BiSnAg₂Au₂ (space group I4mm) | hybrid DFT (HSE06) | computed E_g: 0.0 eV
Cu₅PtCo (space group Cm) | hybrid DFT (HSE06) | computed E_g: 0.0 eV
InAsS₃, phosphorus at the arsenic position in a sheet, substituted fraction x = 1/4 | hybrid DFT (HSE06) | E_vac − E_VBM: 6.1 eV
AlCu₃Ca₂ (space group P6₃/mmc) | DFT (r2SCAN) | bulk modulus K: 66 GPa
Ga₄InP₅ (space group I4̄m2), (100) surface plane, 5.9 Å thick film | hybrid DFT (HSE06) | E_vac − E_VBM: 5.7 eV
Ba2Ag3GaAl4 (space group P-4m2) | DFT (PBEsol) | bulk modulus K: 60 GPa
PdGdKO₃ (space group C2/m), (100) surface plane, 12.5 Å thick film | DFT (r2SCAN) | maximum site-projected spin moment: 6.748 μB
delafossite AlCuO₂ (space group R3̄m), gallium at the aluminum position, substituted fraction x = 1/7 | PET-OMat-S (machine-learned potential) | energy of substitution: 3.1 eV
scheelite-type MoCaO₄ (space group I4₁/a) | DFT (LDA) | computed width of the largest electronic gap close to E_F: 3.440 eV | computed HOMO-LUMO gap: 3.440 eV [experiment: band gap = 3.79 eV (tetragonal scheelite, powder, UV-vis diffuse reflectance)]
NbSr₂O₄ (space group I4/mmm) | DFT (PBEsol) (remark: without LO-TO splitting) | top zone-centre optical mode: 629 cm⁻¹
NiIrY₂ (space group P4/mmm), neutral iridium on the nickel site, supercell of 32 atoms | HSEsol | DOS within ~0.4 eV of E_F: 0.421 states/eV per atom
NbCa₅N₄F₂ (space group Amm2), neutral calcium interstitial, supercell size: 36 atoms, reference: pure elements | hybrid DFT (HSE06) (remark: doubtful: it includes the strain energy of another functional's geometry) | defect formation enthalpy ΔH_f: 1.9 eV